Simulation summary

DFT (PBEsol) gives K5H4Br (Immm) a harmonic mean of the directional hole effective masses of 2.750 m0, a G_VRH of 9.58 GPa, a modulus of elasticity (Hill average) of 23.51 GPa, a Poisson's ratio (Voigt–Reuss–Hill average) of 0.227 and a longitudinal wave velocity of the polycrystalline aggregate of 3.861 km/s.

Measurements on BaTiO3 (Pm-3m) find a volume of 12.89 Å³/atom (diffraction). DFT (r2SCAN) predicts that cubic barium metatitanate (Pm-3m) has a cell volume per atom of 12.7 Å3/atom.

PBEsol+D3(BJ) gives orthorhombic Cs2P2SO5 (Imm2) an enthalpy of formation of -2.01 eV/atom.

r2SCAN+rVV10 gives monoclinic ScGaK2O4 (P2/m) (remark: doubtful) a harmonic mean of the directional hole effective masses of 1.087 m0.

DFT (r2SCAN) predicts that MgLuAu2Zn2 (P-3m1) has a near-Fermi-level density of states (DOS, window half-width ≈ 0.2 eV) of 0.368 states/eV per atom, an isotropically averaged Drude plasma energy of 6.485 eV, an ab-plane unscreened plasma frequency of 6.602 eV, an unscreened plasma frequency along c of 6.246 eV, a direction-averaged ρλ of 10.80 10⁻¹⁶ Ω m² and a ρ_0λ within the basal plane of 10.20 10⁻¹⁶ Ω m².

As measured, unstrained BaAl2O4 (P63) has a refractive index of 1.683 (at 589 nm). HSE06+BSE predicts that high-temperature hexagonal barium aluminum oxide (+1.5% uniaxial strain along [1-100]) has a real part of the complex refractive index at 589 nm with excitonic effects of 1.792.

Experiment gives unstrained ZnTa2O6 (Pbcn) a volume of 11.32 Å³/atom (diffraction). DFT (PBEsol) gives tetragonal ZnTa2O6 (zinc tantalate) (P42/mnm) (+3% uniaxial strain along [001]) a cell volume per atom of 11.5 Å3/atom.

SevenNet-l3i5 (machine-learned potential) predicts that CaTlInBr4 (Cm) has a cell volume per atom of 37.1 Å3/atom.

SevenNet-0 (machine-learned potential) gives monoclinic TlBi2O4F (C2/m) a lowest ω_opt(Γ) (< 0 if imaginary) of 43.55 cm⁻¹.

Stillinger-Weber (force field) predicts that orthorhombic Hg4ZnSSe4 (Imm2) has an incompressibility of 59 GPa.

LAK predicts that trigonal InScYN3 (P3m1) (remark: doubtful: it includes the strain energy of another functional's geometry) has an enthalpy of formation of -1.28 eV/atom.

MACE-MPA-0 (machine-learned potential) predicts that monoclinic CdLiNaO2 (C2/m) (+2.25% biaxial strain in the (001) plane, other dimensions held) has a lowest ω_opt(Γ) (< 0 if imaginary) of 55.40 cm⁻¹.

hybrid DFT (HSE06) gives rhombohedral Pb5SSe4 (R3m) an enthalpy of formation of -0.43 eV/atom.

When MgTe (F-43m) is measured, the band gap is 3.6 eV. PBEsol+D3(BJ) predicts that rocksalt magnesium telluride has a computed minimum direct band gap of 2.389 eV.

DFT (PBEsol) gives L12 Pd3Fe (+4.5% biaxial strain in the (110) plane, other dimensions held) (remark: without LO-TO splitting) a highest-frequency Γ mode without LO–TO splitting of 204 cm⁻¹.

As measured, Sb2O3 (Pccn) has a highest zone-centre phonon of 683.3 cm⁻¹ (powder, Raman). DFT (PBEsol) predicts that Sb2O3 (Fdd2) (remark: without LO-TO splitting) has a highest-frequency Γ mode without LO–TO splitting of 744 cm⁻¹.

HISS gives ZrRu2Sn (Fm-3m) (+0.5% biaxial strain in the (001) plane) (remark: without LO-TO splitting) a highest-frequency Γ mode without LO–TO splitting of 235 cm⁻¹.

WC predicts that L10 AuCu (P4/mmm) (-1.6% uniaxial strain along [001]) (remark: doubtful) has a Fermi velocity averaged over the Fermi surface of 9.328 10⁵ m/s.

DFT (PBEsol) predicts that tetragonal Bi4Zr4Ag3Zn (I4mm) has a cell volume per atom of 22.7 Å3/atom.

DFT (r2SCAN) gives tetragonal ZnIr2V (P4/mmm) (+2% biaxial strain in the (001) plane) a near-Fermi-level density of states (DOS, window half-width ≈ 0.2 eV) of 0.768 states/eV per atom, a Fermi velocity averaged over the Fermi surface of 4.538 10⁵ m/s and a mean in-plane stress σ_∥ (positive = tensile) of 5.678 GPa.

DFT (PBEsol) gives tetragonal AuRu (P4/nmm) a Θ_D (elastic) of 298.2 K.

In experiments on unstrained Gd2O3 (Ia-3), the highest zone-centre phonon is 569 cm⁻¹ (powder, Raman). hybrid DFT (HSE06) gives hexagonal Gd2O3 (P-3m1) (-3.6% biaxial strain in the (10-10) plane) (remark: without LO-TO splitting) a highest-frequency Γ mode without LO–TO splitting of 502 cm⁻¹.

As measured, SnZr3 (Pm-3n) has a volume of 22.31 Å³/atom (diffraction). SevenNet-l3i5 (machine-learned potential) predicts that A15 SnZr3 has a cell volume per atom of 22.5 Å3/atom.

HISS+SOC predicts that monoclinic TiSn2S6 (C2/m) (on the lattice of Sn2TiSe6) has a computed minimum direct band gap of 1.032 eV.